Calculated properties

LiCaAs in Pnma by DFT (r2SCAN) => volume 20.5 Å³ per atom
tetragonal CuMgInTe₃ in I4̄2d by r2SCAN+rVV10 => volume 31.0 Å³ per atom
delafossite CuTaN2 in R-3m by DFT (r2SCAN) => volume 12.4 Å³ per atom; vs observed: volume 12.38 Å³/atom (293 K, diffraction)
rocksalt titanium monocarbide in Fm3̄m by DFT (r2SCAN) => volume 10.1 Å³ per atom; vs observed: volume 10.13 Å³/atom (diffraction)
trigonal KIrSe₂ in P3̄m1 by DFT (r2SCAN) => volume 23.2 Å³ per atom
orthorhombic Fe₁₄GaGe in Cmmm by DFT (r2SCAN) => volume 12.0 Å³ per atom
SrCaH4 in Pnma by DFT (r2SCAN) => volume 13.3 Å³ per atom
ErPdGa in Pnma by DFT (r2SCAN) => volume 19.0 Å³ per atom
Sc5Ru3 in P63/mcm by DFT (PBEsol) => volume 18.3 Å³ per atom
monoclinic SnTe₅ in P2/m by r2SCAN+rVV10 => volume 32.2 Å³ per atom
monoclinic Zn₃Te₂Se in Cc by r2SCAN+rVV10 => volume 26.1 Å³ per atom
tetragonal Co₉Si₄B₂ in I4̄2m by DFT (r2SCAN) => volume 9.9 Å³ per atom